Simulation summary

Crystal & Space group & measured & Functional & Result \\
\hline
CoNi3 & I4/mmm & - & DFT (LDA) & calculated bandgap 0.00 eV \\
intermetallic Y2TiPd6 & #191 & - & MACE-MPA-0 (machine-learned potential) & average volume per atom 18.3 Å³ per atom \\
LaCrRh6 & P4/mmm & - & DFT-PBEsol & elastic stiffness constant C33 268.4 GPa; elastic stiffness constant C44 86.29 GPa; ν_VRH 0.306; longitudinal acoustic velocity (polycrystalline average) 5.312 km/s; speed of sound (shear waves, polycrystal) 2.808 km/s; ΘD (elastic) 379.5 K \\
YSn2 & I41/amd & YSn2 (Cmcm): formation enthalpy = -195 kJ/mol (give or take 0.043, at room temperature, by calorimetry) & DFT-r2SCAN & enthalpy of formation -0.40 eV/atom \\